Computed values

formula & space group & system & expt. & functional & remark & result \\
\hline
TaNb3N4 & C2 & - & - & PBEsol & doubtful & hole eff. mass (directional harmonic avg.) 0.816 m₀ \\
TaVC & P3m1 & - & - & PET-OMat-S (machine-learned potential) & - & average volume per atom 12.5 Å³/atom \\
lithium aluminum disulfide & R3m & - & - & PBEsol & without LO-TO splitting & top zone-centre optical mode 565 cm^-1 \\
LiNbO3 & Cc & at 12 GPa & LiNbO3 (R3c) at ambient pressure: band gap = 3.88 eV (UV absorption edge) & LDA & - & calculated Eg 3.46 eV \\
In5PAs4 & I-4m2 & +3% uniaxial strain along [110], other dimensions held & - & PBEsol & - & calculated Eg 0.00 eV \\
CdHgH3F & Amm2 & - & - & r2SCAN & - & calculated direct band gap 2.328 eV \\
Cu3Sc2AlO6 & C2/m & - & - & SevenNet-0 (machine-learned potential) & without LO-TO splitting & top zone-centre optical mode 680 cm^-1 \\
Y2Ga2AlInN6 & P1 & +0.8% biaxial strain in the (001) plane & - & PBE & - & electron effective mass m* 0.35 m₀ \\
CsRbI8 & Pc & -2% biaxial strain in the (001) plane & - & PET-MAD-S 1.6 (machine-learned potential) & - & strain energy 1.771 meV/atom; mean in-plane stress (negative in compression) -0.328 GPa \\
Fe2Co2N & P4/mmm & - & - & PBE & - & average volume per atom 10.5 Å³/atom \\
Sr2Tl2NP & Pmmm & at 2 GPa & - & PBEsol & - & average volume per atom 25.9 Å³/atom \\
SnGe4STe4 & R3m & - & - & rev-vdW-DF2 & doubtful & hole eff. mass (directional harmonic avg.) 0.180 m₀ \\